Computed values

When CsAlF4 (space group I41/a) is calculated with DFT-PBE, the theoretical density is 3.06 g/cm^3, the formation energy ΔEcp relative to the most competing phases is 16 meV atom⁻¹ and the cohesive energy per atom is 4.79 eV/atom.
We ran DFT-HSE06 on Li11Sb2N7 (space group P1) and found that its calculated band gap is 2.99 eV.
When SbOCl (space group P4/nmm) is calculated with r²SCAN+rVV10, the net magnetization is 0.00 μB per atom.
We ran DFT-r2SCAN on Li4EuP2 (space group R-3m) and found that its theoretical density is 3.34 g/cm^3, its formation energy ΔEcp relative to the most competing phases is -6 meV atom⁻¹, its cohesive energy per atom is 3.14 eV/atom and its total density of states (TDOS) at EF is 0.21 per eV per atom.
We ran r²SCAN+U on Cs2CoO3 (space group Cmcm) and found that its theoretical density is 5.43 g/cm^3.
We ran vdW-DF3-opt2 on Mg(OH)F (space group P21/m) and found that its calculated smallest direct bandgap minus fundamental bandgap of an isolated layer is 0.00 eV, its IP of the freestanding monolayer is 6.35 eV, its vacuum-level shift from one side of a freestanding layer to the other is 0.00 eV, its calculated ΔEg (free-standing 1L − bulk) is -0.23 eV and its areal magnetization of an isolated monolayer is 0 μB per nm².
When LiCoNiSi (space group F-43m) is calculated with DFT-r2SCAN, the net magnetization is 0.00 μB per atom.
We ran DFT-r2SCAN on NpNi4Zn (space group F-43m) and found that its maximum local magnetic moment is 2.96 μB, its μ0M is 0.00 T, its abs((N_↑ − N_↓)/(N_↑ + N_↓)) at EF is 0.0 % and its energetic preference for ferromagnetism over the lowest-lying alternative ordering is -97 meV per magnetic atom.
We ran DFT-r2SCAN on Ba2EuNbO6 (space group C2/m) and found that its theoretical density is 6.61 g/cm^3, its formation energy ΔEcp relative to the most competing phases is -43 meV atom⁻¹ and its cohesive energy per atom is 6.16 eV/atom. When Ba2EuNbO6 (Fm-3m) is measured, the density is 6.75 g/cm³.
When O3-NaCrO2 (space group R-3m) is calculated with r²SCAN+U, the theoretical density is 4.37 g/cm^3.
We ran DFT-HSE06 on Cs3TaTe4 (space group R3c) and found that its calculated band gap is 2.30 eV.
When AgI2 (space group P-3m1) is calculated with r²SCAN+rVV10, the mean atomic volume is 31.4 A^3/atom.
We ran DFT-HSE06 on LiLu2NbO6 (space group P21/c) and found that its calculated minimum vertical gap between the valence and conduction bands is 5.31 eV and its theoretical density is 7.75 g/cm^3.
We ran r²SCAN+U on Ba5Mn3O12 (space group R-3m) and found that its theoretical density is 5.63 g/cm^3.
We ran r²SCAN+rVV10 on HoOCl (space group Pmmn) and found that its mean atomic volume is 21.2 A^3/atom. As measured, HoOCl (P4/nmm) has a volume of 16.68 Å³/atom (diffraction).
We ran r²SCAN+rVV10 on Na3Al3Sb4 (space group I-43d) and found that its heat of formation is -0.25 eV/atom.
When Fe3AsO6 (space group P1) is calculated with r²SCAN+U, the mean atomic volume is 10.3 A^3/atom.
We ran DFT-r2SCAN on MnGeTe2 (space group R-3m) and found that its theoretical density is 6.13 g/cm^3 and its cohesive energy per atom is 3.15 eV/atom.
We ran rev-vdW-DF2 on ZnGeAs2 (space group Pm) and found that its mean atomic volume is 23.0 A^3/atom. When ZnGeAs2 (I-42d) is measured, the volume is 22.40 Å³/atom (diffraction).
When VO2 (space group P21/c) is calculated with r²SCAN+U, the theoretical density is 4.16 g/cm^3 and the formation energy ΔEcp relative to the most competing phases is 8 meV atom⁻¹. Experimentally, it has a density of 4.65 g/cm³.
We ran HSE06 with spin-orbit coupling on AgTaO3 (space group R-3c) and found that its calculated band gap is 3.46 eV.
We ran DD-RSH-CAM on (NH4)2S4 (space group C2) and found that its calculated DD-RSH-CAM direct–fundamental gap difference Eg,dir − Eg is 0.02 eV.
When CeNBr3 (space group F222) is calculated with DFT-r2SCAN, the mean atomic volume is 47.5 A^3/atom.
We ran r²SCAN+U on PbMnO(BO3) (space group Pnma) and found that its bulk modulus K is 65 GPa.
When elpasolite Cs2LiYCl6 (space group Fm-3m) is calculated with r²SCAN+rVV10, the heat of formation is -2.54 eV/atom.
We ran DFT-r2SCAN on LiMnVO4 (space group Cmcm) and found that its maximum local magnetic moment is 4.07 μB, its μ0M is 0.00 T and its energetic preference for ferromagnetism over the lowest-lying alternative ordering is -17 meV per magnetic atom.
When Hf4Os5Sn (space group R-3m) is calculated with DFT-r2SCAN, the heat of formation is -0.61 eV/atom.
We ran DFT-r2SCAN on Cs2RbI3 (space group I4/mmm) and found that its net magnetization is 0.00 μB per atom.
We ran DFT-r2SCAN on CaRhF7 (space group P21) and found that its mean atomic volume is 14.6 A^3/atom.
We ran r²SCAN+rVV10 on TlHg2SbTe4 (space group P-3m1) and found that its net magnetization is 0.00 μB per atom.
When O2H5I (space group Cm) is calculated with r²SCAN+rVV10, the theoretical density is 2.65 g/cm^3 and the cohesive energy per atom is 3.20 eV/atom.
When Al2HfS4 (space group P-3m1) is calculated with r²SCAN+rVV10, the theoretical density is 3.88 g/cm^3, the formation energy ΔEcp relative to the most competing phases is 53 meV atom⁻¹ and the cohesive energy per atom is 5.13 eV/atom.